Compound  Space group  measured  Functional  Remark  E_f [eV atom⁻¹]
A15 Mo3Ga  Pm-3n  formation enthalpy = -66.4 kJ/mol (powder, high-temperature direct synthesis calorimetry)  r²SCAN  -  -0.2
strontium nitride hydride (Sr2NH)  R-3m  -  GGA-PBEsol  -  -0.7
AlCo2Nb  P4/mmm  -  LDA  -  -0.4
W5Mo3  R32  -  GGA-PBE  doubtful: it includes the strain energy of another functional's geometry  0.1
ScCaSiH  P-6m2  -  LDA  -  -0.5
L21 AlPd2Hf  -  -  LDA  -  -0.9
VHf2N3  P-3m1  -  LDA  doubtful  -2.0
PtMo2W  P4/mmm  -  PET-OMat-S (machine-learned potential)  -  -0.1